Computed values

SOGGA predicts that Ag3GeS4 in No. 121 has a V/N of 21.3 Å³ per atom.
PBEsol gives CuCd2GaTe4 in No. 121 a V/N of 30.3 Å³ per atom.
HISS gives In2GeTe in No. 122 a V/N of 32.1 Å³ per atom.
LDA gives CsICl2 in R-3m a V/N of 32.0 Å³ per atom. Experimentally, it has a volume of 35.27 Å³/atom (diffraction).
PBEsol gives Zr6CN5 in No. 162 a V/N of 11.9 Å³ per atom.
SevenNet-l3i5 (machine-learned potential) predicts that FePb3SeTe3 in R3m (remark: not the ground state) has a V/N of 30.5 Å³ per atom.
vdW-DF2 gives LiIrSSe in R3m a V/N of 23.2 Å³ per atom.
r2SCAN predicts that PdCuBiO in No. 129 has a V/N of 18.7 Å³ per atom.
PBEsol predicts that LiBeAs in P4/nmm has a V/N of 14.1 Å³ per atom. Experimentally, LiBeAs (P4/nmm) has a volume of 14.57 Å³/atom (diffraction).
EAM (force field) gives Ta3Mo3Pt2 in No. 155 a V/N of 16.9 Å³ per atom.
PBEsol predicts that Cu3Ge in No. 221 has a V/N of 12.2 Å³ per atom.
PBEsol predicts that MgLi2SnTe4 in No. 82 has a V/N of 32.2 Å³ per atom.